Calculations on Ti2ZrVN4 (space group C2/m, #12) with r²SCAN yield a volume per atom of 10.1 Å³ per atom.
With GGA-PBEsol, we obtain for AlGaIn2O6 (space group P-6m2, #187) (+1.5% uniaxial strain along [0001]) a volume per atom of 11.3 Å³ per atom.
With GGA-PBEsol, we obtain for ordered CdSe0.4Te0.6 (space group I-4m2, #119) a volume per atom of 31.9 Å³ per atom.
With rev-vdW-DF2, we obtain for Al4C2Ge (space group R3m, #160) a volume per atom of 14.5 Å³ per atom.
Calculations on RbCuO (space group I4/mmm) (started as I4/mmm) with r²SCAN yield a volume per atom of 21.9 Å³ per atom. Experiment gives it a volume of 22.04 Å³/atom (diffraction).
Calculations on ordered ZnS0.5Se0.5 (space group P-4m2, #115) (+1.2% uniaxial strain along [001]) with PET-OMat-S (machine-learned potential) yield a volume per atom of 21.9 Å³ per atom.
Calculations on thortveitite (Sc2Si2O7) (space group C2/m, #12) with GGA-PBEsol yield a volume per atom of 11.5 Å³ per atom. In experiments on it, the volume is 11.47 Å³/atom (diffraction).
Calculations on TiZrPb2O6 (space group P4mm, #99) with GGA-PBE yield a volume per atom of 14.3 Å³ per atom.
With MACE-MPA-0 (machine-learned potential), we obtain for ZnCdNiO3 (space group Imm2, #44) a volume per atom of 13.7 Å³ per atom.
Calculations on chalcostibite-type CuSbSe2 (+2.4% biaxial strain in the (010) plane) with PET-MAD-S 1.6 (machine-learned potential) yield a volume per atom of 25.0 Å³ per atom.
Calculations on NbCoO4 (space group Cmmm, #65) (at 10 GPa) with WC yield a volume per atom of 9.7 Å³ per atom. In experiments on NbCoO4 (C2/m) at ambient pressure, the volume is 11.76 Å³/atom (diffraction).
Calculations on WTiC (space group P3m1, #156) (+1% biaxial strain in the (10-10) plane) with r²SCAN yield a volume per atom of 12.7 Å³ per atom.
With rigid-ion Morse (force field), we obtain for ordered Zr0.25Ti0.75O2 (space group C222, #21) (+2.4% biaxial strain in the (100) plane) a volume per atom of 12.5 Å³ per atom.
Calculations on MgPb2S2Se (space group P-3m1, #164) (+3% biaxial strain in the (0001) plane) with rev-vdW-DF2 yield a volume per atom of 25.9 Å³ per atom.
With BLYP, we obtain for CrCd2Ge2 (space group Imm2, #44) a volume per atom of 24.4 Å³ per atom.
With DFT-LDA, we obtain for In3GaP4 (space group Amm2) (+1.5% biaxial strain in the (001) plane) a volume per atom of 23.9 Å³ per atom.
With MACE-MPA-0 (machine-learned potential), we obtain for FeCu (space group R-3m, #166) a volume per atom of 11.9 Å³ per atom.
With r²SCAN, we obtain for BC8 Si a volume per atom of 18.4 Å³ per atom. In experiments on it, the volume is 18.26 Å³/atom (diffraction).
With PBE+D3(BJ), we obtain for HfCl4 (space group P2/c, #13) (-0.5% uniaxial strain along [001]) a volume per atom of 26.9 Å³ per atom. Experimentally, unstrained HfCl4 (P2/c) has a volume of 27.35 Å³/atom (diffraction).
Calculations on Cd3MgS2Se2 (space group Cm, #8) (-1% biaxial strain in the (001) plane) with GGA-PBEsol yield a volume per atom of 25.7 Å³ per atom.
Calculations on AlB3N4 (space group Imm2, #44) with r2SCAN+D3(BJ) yield a volume per atom of 10.3 Å³ per atom.
With rev-vdW-DF2, we obtain for B2CO (space group P3m1) a volume per atom of 7.5 Å³ per atom.
Calculations on MnCl2 (space group C2/m, #12) with DFT-LDA yield a volume per atom of 20.6 Å³ per atom.
Calculations on Nb2Hf3Ti2C7 (space group Imm2, #44) (+1.5% biaxial strain in the (001) plane) with r²SCAN yield a volume per atom of 11.8 Å³ per atom.
Calculations on PdNiSi2 (space group Pmn21) (+1.2% uniaxial strain along [010]) with GGA-PBEsol yield a volume per atom of 13.3 Å³ per atom.
Calculations on MoTiH (space group Amm2, #38) (-0.8% biaxial strain in the (001) plane) with PET-OMat-S (machine-learned potential) yield a volume per atom of 11.6 Å³ per atom.
Calculations on Ti7NbC4 (space group R3m) (+2.4% biaxial strain in the (10-10) plane) with GFN1-xTB (tight binding) yield a volume per atom of 12.3 Å³ per atom.
With GGA-PBEsol, we obtain for rocksalt TiN a volume per atom of 9.3 Å³ per atom. In experiments on it, the volume is 9.51 Å³/atom (diffraction).
With MACE-MPA-0 (machine-learned potential), we obtain for Nb4HfN5 (space group I4/mmm, #139) (-0.75% uniaxial strain along [001]) a volume per atom of 11.2 Å³ per atom.
With r²SCAN, we obtain for Li2TiF6 (space group P42/mnm) a volume per atom of 10.5 Å³ per atom. Experiment gives Li2TiF6 (P42/mnm) a volume of 10.64 Å³/atom (diffraction).
With GGA-PBE, we obtain for InAlO3 (space group P63/mmc) (at 6 GPa) a volume per atom of 10.9 Å³ per atom.
Calculations on AgInBr2 (space group R3m, #160) (at 3 GPa) with PET-OMat-S (machine-learned potential) (remark: doubtful: it relaxed to a cell whose proportions differ from the given one's by over 8%) yield a volume per atom of 31.6 Å³ per atom.